compound; symmetry; case; experiment; method; remark; result
tetragonal Ti2MnIr2CoAl2; P-4m2; -; -; DFT (r2SCAN); doubtful; "lattice parameter a 4.242 Å; lattice constant c 5.976 Å"
cubic W3Ag; Pm-3m; chromium substitutional on tungsten, substitution level 1/24; -; DFT (r2SCAN); -; "lattice parameter a 3.980 Å; average nearest-neighbor distance at the 12-coordinate dopant site 2.785 Å; relative change in mean atomic volume -0.721 %"
orthorhombic copper germanium sulphide; Imm2; silicon substitutional on germanium, substitution level 1/5; -; DFT (r2SCAN); -; "lattice parameter a 3.730 Å; b lattice parameter 11.07 Å; lattice constant c 5.273 Å; average nearest-neighbor distance at the 4-coordinate dopant site 2.174 Å; relative change in mean atomic volume -0.889 %"
hexagonal magnesium diboride; -; -; a = 3.083, c = 3.524 Å (295 K, powder XRD); DFT (r2SCAN); -; "lattice parameter a 3.066 Å; lattice constant c 3.519 Å"
orthorhombic Ba2Ir3AgSn4; C222; -; -; DFT (r2SCAN); -; "lattice parameter a 6.685 Å; b lattice parameter 6.694 Å; lattice constant c 10.75 Å"
tetragonal Fe6CoNi5; P4/mmm; ruthenium substitutional on cobalt, substitution level 1/4; -; DFT-PBEsol; -; "lattice parameter a 3.504 Å; lattice constant c 10.55 Å; average nearest-neighbor distance at the 12-coordinate dopant site 2.504 Å; relative change in mean atomic volume 0.346 %"
triclinic ordered Ga0.4Al0.6As0.2Sb0.8; P1; tellurium substitutional on antimony (site 2 of 4), substitution level 1/12; -; DFT (r2SCAN); -; "lattice parameter a 4.355 Å; b lattice parameter 6.041 Å; lattice constant c 11.32 Å; average nearest-neighbor distance at the 4-coordinate dopant site 2.766 Å; relative change in mean atomic volume 0.945 %"
TiCoNiCu; F-43m; Rh substituting for Ni, 1 in 8; -; DFT (r2SCAN); -; "lattice parameter a 5.737 Å; average nearest-neighbor distance at the 8-coordinate dopant site 2.525 Å; relative change in mean atomic volume 1.024 %"
hexagonal Zr3O; P6322; lead substitutional on zirconium, substitution level 1/18; -; DFT (r2SCAN); -; "lattice parameter a 5.662 Å; lattice constant c 5.224 Å; average nearest-neighbor distance at the 2-coordinate dopant site 2.751 Å; relative change in mean atomic volume 0.965 %"
monoclinic ordered W0.5Mo0.5Se0.5Te1.5; Pm; -; -; r2SCAN+D3(BJ); -; "lattice parameter a 6.202 Å; b lattice parameter 3.436 Å; lattice constant c 14.12 Å; β (conventional cell) 94.39 °"
tetragonal BeCdGe2As4; I-4; aluminum substitutional on cadmium, substitution level 1/5; -; DFT (r2SCAN); -; "lattice parameter a 5.653 Å; lattice constant c 11.21 Å; average nearest-neighbor distance at the 4-coordinate dopant site 2.469 Å; relative change in mean atomic volume -0.195 %"
cubic Ra2LuSbO6; Fm-3m; barium substitutional on radium, substitution level 1/8; -; DFT (r2SCAN); -; "lattice parameter a 8.444 Å; average nearest-neighbor distance at the 12-coordinate dopant site 2.969 Å; relative change in mean atomic volume -0.412 %"
Cd3SSe2; P31m; -; -; DFT (r2SCAN); -; "lattice parameter a 7.424 Å; lattice constant c 6.988 Å"
wolframite-type scandium orthoniobate; P2/c; manganese substitutional on niobium, substitution level 1/4; -; hybrid DFT (HSE06); -; "lattice parameter a 4.778 Å; b lattice parameter 5.591 Å; lattice constant c 5.069 Å; average nearest-neighbor distance at the 6-coordinate dopant site 1.883 Å; relative change in mean atomic volume -2.433 %"
D024 TiPt3; P63/mmc; beryllium substitutional on platinum (site 2 of 2), substitution level 1/24; -; DFT (r2SCAN); -; "lattice parameter a 5.534 Å; lattice constant c 9.023 Å; average nearest-neighbor distance at the 12-coordinate dopant site 2.744 Å; relative change in mean atomic volume -0.834 %"
trigonal Hg5ZnS3Se3; P3m1; phosphorus substitutional on sulfur (site 3 of 3), substitution level 1/9; -; DFT (r2SCAN); -; "lattice parameter a 4.200 Å; lattice constant c 20.87 Å; average nearest-neighbor distance at the 4-coordinate dopant site 2.412 Å; relative change in mean atomic volume -0.172 %"
hexagonal Pt3Pd3Ge2Si; P-6; gallium substitutional on silicon, Ga doping level: 16.7%; -; DFT (r2SCAN); -; "lattice parameter a 6.533 Å; lattice constant c 3.682 Å; average nearest-neighbor distance at the 9-coordinate dopant site 2.629 Å; relative change in mean atomic volume 0.211 %"
rhombohedral Ca3TaO6; R-3; -; -; DFT (r2SCAN); -; "lattice parameter a 9.476 Å; lattice constant c 11.06 Å"
tetragonal ordered Ag2Te0.5Se2.5; I4/m; bismuth substitutional on selenium (next to 5 Ag and 1 Te), substitution level 1/15; -; DFT (r2SCAN); -; "lattice parameter a 8.929 Å; lattice constant c 5.630 Å; average nearest-neighbor distance at the 6-coordinate dopant site 2.959 Å; relative change in mean atomic volume 2.710 %"
tetragonal MgLa2Sn9; P4/mmm; lead substitutional on tin (site 3 of 4), substitution level 1/18; -; DFT (r2SCAN); -; "lattice parameter a 4.793 Å; lattice constant c 14.15 Å; average nearest-neighbor distance at the 12-coordinate dopant site 3.431 Å; relative change in mean atomic volume 0.571 %"
monoclinic Be2La2O5; C2/c; nitrogen substitutional on oxygen (site 3 of 4), substitution level 1/20; -; DFT (r2SCAN); -; "lattice parameter a 7.569 Å; b lattice parameter 7.328 Å; lattice constant c 7.465 Å; average nearest-neighbor distance at the 2-coordinate dopant site 1.707 Å; relative change in mean atomic volume 0.638 %"
YTl2BiS4; P2/m; Sn substituting for Bi, 1 in 4; -; DFT (r2SCAN); -; "lattice parameter a 7.049 Å; b lattice parameter 4.042 Å; lattice constant c 7.807 Å; average nearest-neighbor distance at the 6-coordinate dopant site 2.737 Å; relative change in mean atomic volume -0.995 %"
monoclinic Sc4FeBi; C2/c; -; -; DFT (r2SCAN); -; "lattice parameter a 8.404 Å; b lattice parameter 12.50 Å; lattice constant c 5.651 Å; mass per unit volume 5.379 g cm⁻³; average nearest-neighbour interatomic distance 2.675 Å; β (conventional cell) 112.3 °"
RhNi4CuAl6; Amm2; -; -; DFT (r2SCAN); -; "lattice parameter a 2.879 Å; b lattice parameter 5.842 Å; lattice constant c 17.41 Å"